Task: estimate the MACE-MPA-0 (machine-learned potential) result for Co4Fe5Ni (space group R-3m).
Answer: bulk modulus B0 199 GPa

Task: estimate the PET-MAD-S 1.6 (machine-learned potential) result for tritin tetranitride (space group P31c).
Answer: bulk modulus B0 119 GPa
In experiments on Sn3N4 (γ, spinel, Fd-3m), the bulk modulus is 149 GPa (equation of state).

Task: estimate the DFT (PBE) result for Ba2NaO6Ru (space group Fm-3m).
Answer: bulk modulus B0 82 GPa

Q: What does DFT (PBEsol) give for alpha-germanium(II) telluride (space group R3m)?
A: The bulk modulus B0 is 41 GPa.
As measured, it has a bulk modulus of 35 GPa (synchrotron powder XRD in a diamond anvil cell).

Q: What does DFT (PBEsol) give for R8 germanium (space group R-3)?
A: The bulk modulus B0 is 64 GPa.
In experiments on Ge (diamond structure, Fd-3m), the bulk modulus is 77 GPa (single crystal).

Q: What does PET-OMAD-S (machine-learned potential) give for BGaP2 (space group P-4m2)?
A: The bulk modulus B0 is 115 GPa.

Task: estimate the r2SCAN+D3(BJ) result for 1T-platinum disulphide (space group P-3m1).
Answer: bulk modulus B0 51 GPa

Task: estimate the r2SCAN meta-GGA result for ThCu4Al8 (space group I4/mmm).
Answer: bulk modulus B0 114 GPa

Q: What does DFT (PBEsol) give for cesium trichlorogermanate (space group R3m)?
A: The bulk modulus B0 is 13 GPa.

Task: estimate the rigid-ion Morse (force field) result for Ca2O6SnTi (space group P4/mmm).
Answer: bulk modulus B0 168 GPa

Task: estimate the DFT (PBE) result for FeSi-type RuSi (space group P213).
Answer: bulk modulus B0 208 GPa

Q: What does PET-OMat-S+D3(BJ) (machine-learned potential) give for BiScSe2Te (space group R3m)?
A: The bulk modulus B0 is 49 GPa.

Q: What does DFT (PBEsol) give for gallium mononitride?
A: The bulk modulus B0 is 189 GPa.
Experiment gives it a bulk modulus of 195 GPa (wurtzite).

Task: estimate the r2SCAN meta-GGA result for cubic strontium tin oxide (space group Pm-3m).
Answer: bulk modulus B0 167 GPa

Task: estimate the PW91 result for GaIn2Lu (space group P4/mmm).
Answer: bulk modulus B0 59 GPa

Q: What does MACE-MPA-0 (machine-learned potential) give for InLi2Tm (space group Fm-3m)?
A: The bulk modulus B0 is 51 GPa.